PET-OMat-S (machine-learned potential) predicts that CuIn4Ir3La2 (space group P-4m2) (remark: without LO-TO splitting) has a highest zone-center phonon of 198 cm⁻¹.
MACE-MPA-0 (machine-learned potential) predicts that Ag4Au4Si (space group I4/mmm) (remark: doubtful: it relaxed to a cell whose proportions differ from the given one's by over 8%; without LO-TO splitting) has a highest zone-center phonon of 144 cm⁻¹.
MACE-MPA-0 (machine-learned potential) gives AsIrO6Rb (space group P312) (remark: without LO-TO splitting) a highest zone-center phonon of 640 cm⁻¹.
SevenNet-0 (machine-learned potential) gives CoN2V3 (space group P63/mmc) (remark: without LO-TO splitting) a highest zone-center phonon of 505 cm⁻¹.
GGA-PBEsol gives HgSSeZn (space group P63mc) (remark: without LO-TO splitting) a highest zone-center phonon of 320 cm⁻¹.
GGA-PBEsol predicts that Cs2MgSe3SiTe (space group Cm) (remark: without LO-TO splitting) has a highest zone-center phonon of 397 cm⁻¹.
MACE-MPA-0 (machine-learned potential) gives magnesium orthogermanate (space group I-42d) (remark: without LO-TO splitting) a highest zone-center phonon of 714 cm⁻¹. When Mg2GeO4 (Fd-3m) is measured, the highest zone-centre phonon is 777 cm⁻¹ (powder, Raman).
r²SCAN gives Sc3Ag2In (space group P4/mmm) (remark: without LO-TO splitting) a highest zone-center phonon of 217 cm⁻¹.
GGA-PBEsol gives SrNiAl2 (space group Cmcm) (remark: without LO-TO splitting) a highest zone-center phonon of 342 cm⁻¹.
MACE-MPA-0 (machine-learned potential) gives MnNi2Li (space group Fm-3m) (remark: without LO-TO splitting) a highest zone-center phonon of 425 cm⁻¹.
PET-OMat-S (machine-learned potential) gives BeCd5S2Te4 (space group P3m1) (remark: without LO-TO splitting) a highest zone-center phonon of 556 cm⁻¹.
PET-OMat-S (machine-learned potential) gives Co3CuNb8 (space group C222) (remark: without LO-TO splitting) a highest zone-center phonon of 302 cm⁻¹.
MACE-MPA-0 (machine-learned potential) gives URuSn5 (space group P4/mmm) (remark: without LO-TO splitting) a highest zone-center phonon of 164 cm⁻¹.
EAM (force field) predicts that Fe2NiPd3Pt2 (space group Pmm2) (remark: without LO-TO splitting) has a highest zone-center phonon of 259 cm⁻¹.
MACE-MPA-0 (machine-learned potential) gives Co2CuTa (space group Fm-3m) (remark: without LO-TO splitting) a highest zone-center phonon of 212 cm⁻¹.
SevenNet-0 (machine-learned potential) predicts that Zr7Mo (space group P4/mmm) (remark: without LO-TO splitting) has a highest zone-center phonon of 176 cm⁻¹.
MACE-MPA-0 (machine-learned potential) predicts that Zn2SeO (space group P-4m2) (remark: without LO-TO splitting) has a highest zone-center phonon of 381 cm⁻¹.
PET-OMAD-S (machine-learned potential) predicts that Ag4Ga3InSr2 (space group P-4m2) (remark: without LO-TO splitting) has a highest zone-center phonon of 188 cm⁻¹.
GGA-PBEsol gives In4Se4Sn (space group Pa-3) (remark: without LO-TO splitting) a highest zone-center phonon of 212 cm⁻¹.
PET-OMat-S (machine-learned potential) gives Pb3Ge2SSe4 (space group R3m) (remark: without LO-TO splitting) a highest zone-center phonon of 213 cm⁻¹.
r2SCAN+rVV10 predicts that C12H20CoN2O12 (space group C2/m) (under an applied pressure of 1.5 GPa) (remark: without LO-TO splitting) has a highest zone-center phonon of 3506 cm⁻¹.
PET-OMat-S (machine-learned potential) gives Ag3NiPt2 (space group C2/m) (remark: without LO-TO splitting) a highest zone-center phonon of 197 cm⁻¹.
MACE-MPA-0 (machine-learned potential) gives CuGaO6Ti2 (space group R3) (remark: without LO-TO splitting) a highest zone-center phonon of 647 cm⁻¹.
EAM (force field) gives AuFePd6 (space group P4/mmm) (remark: without LO-TO splitting) a highest zone-center phonon of 214 cm⁻¹.